## IrCoGeSi [P2₁, no. 4], [100] axis strained uniaxially by -1.5%
DFT-PBE results
first-shell Ge bond distance (max.): 2.997 angstrom
average transverse strain: 0.583 %

## ordered WS₀.₂₅Se₁.₇₅ [Pm, no. 6]
PBE+D3(BJ) results
a: 5.652 angstrom
cell parameter along the b axis: 3.264 angstrom
c-axis lattice parameter: 12.73 angstrom
ρ: 9.336 g cm⁻³
mean distance to the closest neighbouring atom: 2.503 angstrom
lattice parameter β (conventional cell): 90.01 degrees

## In2GaPAs2 [Imm2]
SevenNet-0 (machine-learned potential) results
bulk modulus K: 52 GPa

## Sn3Ge13 [P3m1]
PET-OMat-S (machine-learned potential) results
min. optical phonon freq. at Γ (imag. as negative): 25.34 cm-1

## calcite-type NiCO₃, +1% biaxial strain parallel to (0001)
DFT-PBEsol results
maximum local spin moment: 1.525 μ_B
experiment: NiCO3 (R-3c): ordered moment 1.9 μB (for Ni, at 4.5 K, by neutron diffraction, on a powder)

## W₂MoO₉ [Cmmm, no. 65], -3% biaxial strain parallel to (010)
DFT (LDA) results
E_strain: 46.90 meV/atom
average in-plane normal stress (+ tensile, − compressive): -18.02 GPa

## Ag₃Cu₂NiSn₂ [R3m, no. 160], at 8 gigapascals
DFT-PBEsol results
change in cell volume: -5.774 %

## WMo3 [P2/m], +1.5% biaxial strain in the (001) plane
DFT-PBEsol results
first-shell W bond distance (max.): 2.761 angstrom
out-of-plane strain ε⊥ for the (001) orientation: -1.294 %

## LaNdO₃ [P3m1, no. 156]
MACE-MPA-0 (machine-learned potential) results
remark: without LO-TO splitting
highest optical phonon frequency at Γ: 433 cm-1

## BaMnPbBi [Imm2]
DFT-PBE results
formation enthalpy: -0.22 eV/atom

## CsKNO8I [I-4m2], -1.2% uniaxial strain along [110]
PET-MAD-S 1.6 (machine-learned potential) results
volume: 18.3 A^3/atom

## Na₂NiO₆ [R3̄, no. 148]
DFT-PBE results
net spin moment: 0.11 μB/atom

## PtAg₂Au₃ [P4mm, no. 99]
PET-OMat-S (machine-learned potential) results
formation enthalpy: -0.01 eV/atom

## CdInGaS₄ [P222, no. 16], cell parameters taken from CdInGaSe₄
hybrid DFT (HSE06) results
calculated minimum direct band gap: 2.166 eV
experiment: unstrained CdInGaS4 (phase not stated): smallest direct gap 2.85 eV (single crystal, 77 K, optical absorption edge)

## NaCo2SbO4 [P4/nmm]
PBE+U results
maximum local spin moment: 2.640 μ_B

## HfNbC₂ [P6̄m2, no. 187]
PET-OMat-S (machine-learned potential) results
volume: 12.4 A^3/atom

## SrCaO2 [R-3m], +2.4% uniaxial strain along [0001]
DFT (LDA) results
volume: 14.9 A^3/atom

## WMoSe2Te2 [P3m1]
PBE+rVV10L results
reciprocal of the direction-averaged inverse hole effective mass: 1.026 mₑ

## Cu₈O₃S [P4̄2m, no. 111], [110] axis strained uniaxially by -1%
DFT-PBEsol results
reciprocal of the direction-averaged inverse hole effective mass: 0.338 mₑ
E_strain: -0.016 meV/atom
uniaxial stress (tension positive): 0.039 GPa

## ordered Hf₀.₇₅Ti₀.₂₅N [Pm3̄m, no. 221], [111] axis strained uniaxially by +0.5%
AM05 results
near-Fermi-level density of states (DOS, window half-width ≈ 0.2 eV): 0.383 states/eV per atom

## Sc2InAl2N5 [R-3m], +4.5% biaxial strain in the (0001) plane
DFT-PBEsol results
volume: 11.1 A^3/atom

## Tl₃AsS₃ [R3m, no. 160], +6.75% shear deformation between [0001] and [112̄0]
DFT-PBEsol results
remark: doubtful
one-third of the trace of the high-frequency dielectric tensor: 11.44
mean long-wavelength refractive index: 3.382

## Sb2Se2Te, sheet
DFT-PBE results
min. optical phonon freq. at Γ (imag. as negative): 43.84 cm-1

## ordered W₀.₅Mo₀.₅N [P3̄m1, no. 164]
MACE-MPA-0 (machine-learned potential) results
shear modulus (VRH average): 221.3 GPa
polycrystalline Young's modulus (Hill): 570.6 GPa
elastic stiffness coefficient c11: 727.0 GPa
elastic stiffness coefficient c12: 348.8 GPa
elastic stiffness coefficient c13: 242.9 GPa
elastic stiffness coefficient c33: 938.2 GPa

## Ag₂MnSnS₄ [I4̄2m, no. 121], -2% biaxial strain parallel to (001)
MACE-MPA-0 (machine-learned potential) results
volume: 23.6 A^3/atom

## ordered Sn₁.₅Ge₁.₅As₄ [R3̄m, no. 166]
r2SCAN+D3(BJ)-ATM results
near-Fermi-level density of states (DOS, window half-width ≈ 0.4 eV): 0.501 states/eV per atom

## Ga₆P₅As [P3m1, no. 156], +6.75% shear deformation between [0001] and [11̄00]
DFT-PBEsol results
remark: without LO-TO splitting
highest optical phonon frequency at Γ: 379 cm-1

## L10 AuCu [P4/mmm], -1% biaxial strain in the (001) plane
PET-OMat-S (machine-learned potential) results
remark: without LO-TO splitting
highest optical phonon frequency at Γ: 189 cm-1

## ordered In₀.₂₅Al₀.₇₅N [Cm, no. 8], [001] axis strained uniaxially by +0.5%
DFT-PBEsol results
volume: 11.7 A^3/atom

## CdInAlS₄, 2D form
TPSS results
remark: doubtful
ionization potential (IP): 5.35 eV

## DyNi₄Sn [P6/mmm, no. 191]
DFT-PBE results
a: 8.896 angstrom
c-axis lattice parameter: 4.051 angstrom

## Zn₂SnGeO₆ [R3, no. 146]
rigid-ion Morse (force field) results
remark: without LO-TO splitting
highest optical phonon frequency at Γ: 809 cm-1